compound, space group, system, functional, remark, theoretical minimum direct band gap [eV], experiment
GeSi2O6, #5, -1.6% [001] uniaxial strain, PBE0, -, 7.425, -
ZrSn3S8, #166, "+1.6% strain along [0001], no Poisson relaxation", HSE03, -, 1.349, -
rock-salt silver(I) chloride, -, "biaxially strained by +3% in the (110) plane, cell otherwise fixed", PBEsol, -, 2.806, "unstrained AgCl (Fm-3m): smallest direct gap 5.1 eV (roughly, at an unstated temperature, from the absorption edge)"
ordered Mg0.5Zn0.5O, #99, -1.5% [001] uniaxial strain, PBEsol, -, 2.957, "Mg0.5Zn0.5O (alloy, P63mc): band gap 4.5 eV (film)"
zinc-blende ZnS, -, under biaxial strain of +0.5% in the (111) plane, r²SCAN, -, 2.656, "unstrained ZnS (β, F-43m): band gap 3.6 eV (0 K)"
ordered Hf0.5Ti0.5O2, #115, -, GW (G₀W₀@PBE), -, 3.961, -
orthorhombic barium iodide, -, -, PBE+D4, -, 3.317, -
HP3-silicon disulfide, -, -, HSE06@PBE, -, 3.925, -
cubic strontium hafnate, #221, -, HSEsol, -, 5.581, "SrHfO3 (Pnma): band gap 6.1 eV (film, spectroscopic ellipsometry)"
LiBiTi2O6, #146, under biaxial strain of -1% in the (0001) plane, PBE, -, 2.962, -
ScIn2N3, Cmc21, +1% uniaxial strain along [001], HSE06, -, 2.700, -
GaB3N2P2, #187, -, GFN1-xTB (tight binding), -, 0.294, -
TiSn2S4Se2, #156, sheared by +2.25% between the [1-100] and [0001] axes, HSE03, -, 0.877, -
KO4Cl, #216, -, PBE+D3, -, 4.831, KO4Cl (Pnma): band gap 6.0 eV (approximate value)
Hf2Sn2PtS10, #156, -, rev-vdW-DF2, -, 1.337, -
wurtzite magnesium selenide, -, -, PBE, -, 2.666, "MgSe (zincblende, F-43m): band gap 4.0 eV"
wurtzite zinc(II) oxide, #186, -, GW (G₀W₀@LDA), -, 2.197, band gap 3.37 eV (300 K)
aluminum orthophosphate, #113, -, HSE06@PBE, -, 5.795, -
BaSrZr2O6, Amm2, +3% shear strain between [010] and [001], HSE06@PBE, -, 5.566, -
Na4TeO5, #2, under biaxial strain of -1.2% in the (100) plane, PBE, -, 2.151, -
InAl3O6, R3, -, PBE, -, 3.869, -
ordered PbSe0.5Te0.5, #26, under biaxial strain of +1.5% in the (100) plane, mBJ, -, 0.860, "unstrained PbSe0.5Te0.5 (alloy, Fm-3m): band gap 0.3 eV (300 K, optical gap)"
cuprite dicopper oxide, -, -, WC, -, 0.501, band gap 2.0 eV (0 K)
Ge2CO2, -, 2D sheet, PBEsol, -, 1.703, -
ordered CuGa0.5Al0.5O2, #164, -, PBE0, -, 4.692, -
Bi6Te5Se, #156, -1% [1-100] uniaxial strain, HSE06@PBE, "doubtful: the k-points may have missed a band edge, or a crossing of bands", 0.261, -
Ge2Bi2Te5, #8, +2.25% [100] uniaxial strain, HSE06@PBE, -, 0.646, -
ordered Ge2.5Si0.5N4, #166, "biaxially strained by -2.4% in the (0001) plane, cell otherwise fixed", PBE0@PBE, -, 4.223, -
ordered Hf0.75Zr0.25S2, #115, under an applied pressure of 12 GPa, PBE0, -, 2.151, -
PbPS3, -, "2D sheet, in the unit cell of SnPS3", HSE06@PBE, -, 3.044, -
Ti5SiN8, #216, -, r²SCAN, -, 0.728, -
MgSnO3, C2/m, on the lattice of CdSnO3, PBE, -, 0.870, -